## BaMgAg$_{2}$V$_{2}$O$_{8}$ in P$\bar{3}$, no. 147
DFT (PBEsol) results
bulk modulus K: 92 GPa

## γ-copper monoiodide in F$\bar{4}$3m, no. 216
DFT (PBEsol) results
bulk modulus K: 51 GPa
measured: bulk modulus = 36.6 GPa (powder, high-pressure neutron diffraction)

## BaMgAgBi in F$\bar{4}$3m, no. 216
DFT (PBEsol) results
bulk modulus K: 39 GPa

## Rh$_{10}$NiPt in I4/mmm, no. 139
SevenNet-l3i5 (machine-learned potential) results
bulk modulus K: 268 GPa

## CuGeAsSe in R3m, no. 160
PET-MAD-S 1.6 (machine-learned potential) results
bulk modulus K: 66 GPa

## Ca2Sc6O in Fm-3m
DFT (PBEsol) results
bulk modulus K: 42 GPa

## LuCo2B2 in Fddd
SevenNet-l3i5 (machine-learned potential) results
bulk modulus K: 171 GPa

## MgGdCu$_{2}$ in Fm$\bar{3}$m, no. 225
SevenNet-l3i5 (machine-learned potential) results
bulk modulus K: 67 GPa

## NiAs-type aluminium arsenide in P6$_{3}$/mmc, no. 194
DFT (PBEsol) results
bulk modulus K: 90 GPa
measured: bulk modulus = 73 GPa (NiAs type, high-pressure phase, extrapolated to zero pressure, EDXD)

## PdPtS2 in I4122
DFT (PBEsol) results
bulk modulus K: 130 GPa

## CdHg2ZnS3Se in Pm
DFT (PBEsol) results
bulk modulus K: 61 GPa

## Lu$_{3}$Zr in Pm$\bar{3}$m, no. 221
DFT-LDA results
bulk modulus K: 65 GPa

## CuGaSiSe$_{4}$ in I$\bar{4}$, no. 82
DFT (PBEsol) results
bulk modulus K: 44 GPa

## Li$_{2}$GeSSe$_{2}$ in Cmc2$_{1}$, no. 36
PET-OMat-S (machine-learned potential) results
bulk modulus K: 30 GPa

## Sr$_{2}$PtAu$_{3}$ in R$\bar{3}$m, no. 166
MACE-MPA-0 (machine-learned potential) results
bulk modulus K: 64 GPa

## YSeO in Cmce, no. 64
hybrid DFT (HSE06) results
bulk modulus K: 102 GPa

## MnCoNiTl in F$\bar{4}$3m, no. 216
DFT (PBEsol) results
bulk modulus K: 161 GPa

## CdNi$_{2}$Ga in P4/mmm, no. 123
SevenNet-l3i5 (machine-learned potential) results
bulk modulus K: 133 GPa

## CaMgTe$_{2}$ in R$\bar{3}$m, no. 166
DFT-LDA results
bulk modulus K: 49 GPa

## Nb3MoCN2 in Imm2
PET-MAD-S 1.6 (machine-learned potential) results
bulk modulus K: 246 GPa

## AlVO4 in C2/m
DFT (PBEsol) results
bulk modulus K: 159 GPa

## Zn$_{6}$STe$_{5}$ in C222, no. 21
PET-OMAD-S (machine-learned potential) results
bulk modulus K: 52 GPa

## CaNiC in P4$_{2}$/mmc, no. 131
DFT (PBEsol) results
bulk modulus K: 103 GPa

## RhIrAl$_{2}$ in Fm$\bar{3}$m, no. 225
PET-OMAD-S (machine-learned potential) results
bulk modulus K: 209 GPa